Computed values

Compound; Symmetry; System; Functional; Result; experiment
ZnIn2Te4; I-4, #82; external pressure of 3 GPa; GGA-PBEsol; "lattice parameter a 5.951 Å; lattice constant c 11.93 Å; D_calc 6.331 g/cm^3; average nearest-neighbour interatomic distance 2.652 Å; shortest Zn–X distance (X in the first shell) 2.603 Å; maximum first-shell bond length around zinc 2.603 Å"; ZnIn2Te4 (defect chalcopyrite, I-4) at ambient pressure: a = 6.122, c = 12.24 Å (298 K), density 5.83 g/cm³
La3Al3N2O6; Cm, #8; ε = +2.4% along [001], all other strain components zero; GGA-PBEsol; "average nearest-neighbour interatomic distance 1.925 Å; shortest Al–X distance (X in the first shell) 1.692 Å; maximum first-shell bond length around aluminum 1.933 Å"; -
Ag; -; external pressure of 2.5 GPa; LDA; "N(E) within ~0.2 eV of EF 0.271 states/eV per atom; average Fermi velocity 13.96 10⁵ m/s; direction-averaged ωp 9.053 eV; direction-averaged ρλ 8.538 10⁻¹⁶ Ω m²"; Ag (Fm-3m) at ambient pressure: plasma energy 9.1 eV (300 K, infrared Drude fit)
PtIrGeSi; Pmn21; -; revPBE; N(E) within ~0.2 eV of EF 0.142 states/eV per atom; -
rock salt ZnO; -; (001) in-plane biaxial strain of -1.6%; PBE+D3(BJ); effective mass of electrons 0.18 m₀; unstrained ZnO (phase not stated): electron mass 0.275 m_e (6 K, cyclotron resonance)
double perovskite Ba2YNbO6; -; -; PBE0@PBE; computed bandgap energy 5.52 eV; band gap 3.8 eV (powder, diffuse reflectance)
MnNi2Zn; Pmmm, #47; shear strain of +3% between the [010] and [100] directions; GGA-PBE; "average nearest-neighbour interatomic distance 2.493 Å; shortest Mn–X distance (X in the first shell) 2.490 Å; maximum first-shell bond length around manganese 3.193 Å"; -
Pd2Au3; P4/mmm; -; LDA; "D_calc 16.99 g/cm^3; average nearest-neighbour interatomic distance 2.731 Å; lattice parameter a 3.248 Å; lattice constant c 14.89 Å; average distance from the Au site to its first coordination shell 2.797 Å"; -
GaAlP2; P3m1; +2.4% biaxial strain in the (11-20) plane, other dimensions held; LDA; "hole conductivity effective mass (directional harmonic mean) 0.277 m₀; E_strain 14.94 meV per atom; average of the two in-plane principal stresses (tension taken as positive) 4.771 GPa"; -
ordered Cd0.75Mg0.25S0.5Se0.5; Cmm2, #35; -; PBEsol+SOC; computed lowest direct bandgap 1.092 eV; -
Bi2ScAlO6; P4/mmm, #123; -; vdW-DF-cx; formation energy per atom -2.39 eV atom⁻¹; -
MgSnO2; P4mm, #99; in the unit cell of CdSnO2; LDA; hole conductivity effective mass (directional harmonic mean) 1.098 m₀; -